Simulation summary

At the r²SCAN level, TiGeO4 in I-4, no. 82 (biaxially strained by -0.75% in the (001) plane) shows a computed lowest direct band-gap energy E_dir of 4.984 eV.

According to HSE06@PBE, KNaTa2O6 in Amm2 has a computed lowest direct band-gap energy E_dir of 4.173 eV.

At the HSE level, BaLu2PdO5 in P4/mbm (on the lattice of BaLa2PdO5) shows a computed lowest direct band-gap energy E_dir of 3.701 eV and a median photon energy of the optical transitions of 8.686 eV.

At the r2SCAN+D3(BJ) level, In2S2Se in R-3m, no. 166 (in the unit cell of Sb2S2Se) shows a computed lowest direct band-gap energy E_dir of 1.132 eV.

According to HSE06+D3(BJ), C3H9In in P42/n, no. 86 (at a pressure of 1.5 GPa) has a computed lowest direct band-gap energy E_dir of 5.218 eV.

At the GW (G0W0@r2SCAN) level, a 2D sheet of ordered GeSe0.5Te0.5 (uniaxially strained by +3% along a shortest lattice vector, transverse dimensions unchanged) shows a computed lowest direct band-gap energy E_dir of 1.343 eV.

According to HSE06+D3(BJ), C8H12 in C2/c, no. 15 (at a pressure of 2 GPa) has a computed lowest direct band-gap energy E_dir of 7.316 eV and a m_h* (harmonic average over directions) of 4.332 m_e.

According to HSE, GeSb4S7 in P-3m1, no. 164 (+1.5% biaxial strain in (0001), no Poisson relaxation) has a computed lowest direct band-gap energy E_dir of 0.859 eV.

According to LC-ωPBE, SnZnSe2 in P3m1, no. 156 (at a pressure of 2 GPa) has a computed lowest direct band-gap energy E_dir of 4.799 eV.

In experiments on Mg0.25Zn0.75O (alloy, wurtzite, P63mc), the band gap is 3.8 eV (film, 300 K, optical absorption). According to HSE, ordered Mg0.25Zn0.75O in Pmc21, no. 26 (applied [010]–[001] shear of +4.5%) has a computed lowest direct band-gap energy E_dir of 3.014 eV.

According to HSE12s, Cs2LiBiI6 in Fm-3m, no. 225 has a computed lowest direct band-gap energy E_dir of 3.112 eV.

According to HSE, In2Al4Sb3As3 in P3m1, no. 156 (in the unit cell of Ga2Al4Sb3As3) has a computed lowest direct band-gap energy E_dir of 0.428 eV.

At the HSE level, ordered CsAl0.5Ga0.5C2O6 in P-1, no. 2 (+1% uniaxial deformation along [100]) shows a computed lowest direct band-gap energy E_dir of 6.131 eV and a median photon energy of the optical transitions of 14.78 eV.

According to HSE, AgAlGeS4 in I-4, no. 82 (+2% uniaxial deformation along [001]) has a computed lowest direct band-gap energy E_dir of 3.421 eV, a m_h* (harmonic average over directions) of 1.364 m_e and a median photon energy of the optical transitions of 6.903 eV.

At the HSE level, Cs4Na4Tl4BiSb3 in R3m, no. 160 shows a computed lowest direct band-gap energy E_dir of 1.135 eV.

According to M08-SO, Ga6AsSb5 in Pmm2, no. 25 (remark: doubtful: the run may have ended in a false, metastable or unconverged electronic or spin state) has a computed lowest direct band-gap energy E_dir of 0.879 eV.

In experiments on MgWO4 (P2/c), the band gap is 4.06 eV (wolframite, direct, optical absorption). According to PBE0@PBE, monoclinic MgWO4 has a computed lowest direct band-gap energy E_dir of 5.921 eV.

At the vdW-DF-cx level, ordered Hf0.25Zr0.75Se3 in Cm, no. 8 (+3% uniaxial deformation along [010]) shows a computed lowest direct band-gap energy E_dir of 0.804 eV.

In the lab, unstrained CdSnP2 (chalcopyrite, I-42d) shows a band gap of 1.17 eV (298 K, direct). At the HSE level, chalcopyrite CdSnP2 (+2% biaxial strain in (100), no Poisson relaxation) shows a computed lowest direct band-gap energy E_dir of 1.018 eV, a m_h* (harmonic average over directions) of 0.166 m_e, a strain energy of 8.234 meV atom⁻¹ and a mean in-plane normal stress in the tension-positive convention of 2.667 GPa.

At the DD-r2SCANH level, Ag3ClI2 in Imm2, no. 44 shows a computed lowest direct band-gap energy E_dir of 2.913 eV.

At the SCAN0 level, ordered CuIn0.5Al0.5SSe in P1, no. 1 (at a pressure of 4.5 GPa) shows a computed lowest direct band-gap energy E_dir of 2.858 eV.

At the GGA-PBEsol level, BAlN2 in Pca21, no. 29 (biaxially strained by -1.5% in the (001) plane) shows a computed lowest direct band-gap energy E_dir of 4.638 eV.

At the HSE06+D3 level, ReMoVSe5Te in Cm, no. 8 (applied [010]–[100] shear of +3.6%) shows a computed lowest direct band-gap energy E_dir of 1.359 eV, a strain energy of 2.351 meV atom⁻¹ and a tangential stress of 1.000 GPa.

At the HSE level, Cu2HgGeSeS2Te in Cm, no. 8 (in the unit cell of Cu2HgSiSeS2Te) shows a computed lowest direct band-gap energy E_dir of 0.811 eV.